Calculations on AgIn₂ (P4/nmm) with DFT-LDA yield a DOS near EF (about ±0.2 eV) of 0.352 states/eV per atom.
Calculations on AgMn₂InTe₄ (I-42m) with PBEsol+DMFT yield a largest paramagnetic-state d-shell local moment at long times of 4.817 μB and a largest unscreened (instantaneous) d-shell local moment of 4.836 μB.
With DD-RSH-CAM+SOC, we obtain for Rb₂CaPbO₄ (P2/m) a calculated band gap Eg of 3.60 eV.
With MACE-MPA-0 (machine-learned potential), we obtain for InGa5B2Sb8 (R3m) an incompressibility of 52 GPa.
Calculations on BaTa₂S₆ (P-31m) with HSE06 hybrid DFT yield an E_f of -1.35 eV atom⁻¹.
Calculations on HgTe (F-43m) (-2.4% biaxial strain in the (001) plane) with r2SCAN meta-GGA yield a cell volume per atom of 35.0 Å³/atom. As measured, unstrained HgTe (F-43m) has a volume of 33.50 Å³/atom (diffraction).
With rVV10, we obtain for Hf₂NbTe₂ (I4/mmm) a DOS near EF (about ±0.2 eV) of 0.491 states/eV per atom.
Calculations on Ta₄Nb₄MnFe (Cmmm) with DFT (PBEsol) (remark: doubtful: it relaxed to a cell whose proportions differ from the given one's by over 8%) yield a DOS near EF (about ±0.4 eV) of 0.852 states/eV per atom, a frequency of the highest optical mode at Γ in the computed cell of 254.3 1/cm and an energy of mixing ΔE_mix (reference states: Ta₂Nb₂Mn and Ta₂Nb₂Fe, both in space group I4/mmm) of 0.492 meV atom⁻¹.